Q: What does r2SCAN give for rhombohedral SnGe3 (R3m)?
A: The volume is 25.9 Å³ per atom.

Q: What does PET-MAD-S 1.6 (machine-learned potential) give for monoclinic SnWO5 (Cm) ((001) plane strained biaxially by +0.75%)?
A: The volume is 12.9 Å³ per atom.

Q: What does r2SCAN give for cubic CsOs2O6 (Fd-3m) ((001) plane strained biaxially by -3%)?
A: The volume is 14.2 Å³ per atom.

Task: estimate the PBE+D4 result for rhombohedral Bi2Se3 (R-3m).
Answer: volume 28.1 Å³ per atom
As measured, it has a volume of 28.38 Å³/atom (diffraction).

Q: What does HSE06 give for CdZnO2 (P3m1) (at 5 GPa)?
A: The calculated band gap is 1.48 eV.

Q: What does PBE give for monoclinic La2SO6 (C2/c) ((010) plane strained biaxially by -0.8%) (remark: doubtful)?
A: The hole mass (harmonic mean over directions) is 3.158 m_e.

Task: estimate the PBEsol result for MgFeO3 (R-3).
Answer: volume 9.4 Å³ per atom

Q: What does PBE give for tetragonal RuNiSi2 (P4/mmm)?
A: The bulk modulus is 216 GPa.

Task: estimate the WC result for GeSi5 (I-4m2).
Answer: calculated smallest direct gap 0.507 eV

Q: What does PBEsol give for PtPdSi2 (Pmc21) (+2.4% biaxial strain in the (010) plane)?
A: The volume is 15.0 Å³ per atom.

Q: What does HSE06@PBE give for monoclinic MgCd2ZnO4 (Pm) ((100) plane strained biaxially by -0.8%)?
A: The calculated smallest direct gap is 1.982 eV.

Q: What does r2SCAN+rVV10 give for tetragonal zirconium oxide (P42/nmc)?
A: The calculated band gap is 4.56 eV.
Experiment gives it a band gap of 5.8 eV (tetragonal).

Task: estimate the PBE result for orthorhombic Mn5NiP4 (Cmc21).
Answer: formation energy -0.51 eV per atom

Q: What does Tersoff (force field) give for monoclinic SiGe (Cm) ((010) plane strained biaxially by -0.8%)?
A: The energy relative to the unstrained cell is 1.597 meV/atom and the mean in-plane stress, positive in tension is -1.535 GPa.

Q: What does LDA give for orthorhombic Sn4S2SeTe (Pmmm)?
A: The volume is 25.7 Å³ per atom.

Q: What does LDA give for hexagonal elemental mercury (P63/mmc)?
A: The volume is 22.5 Å³ per atom.
Experimentally, Hg (P21/c) has a volume of 45.13 Å³/atom (diffraction).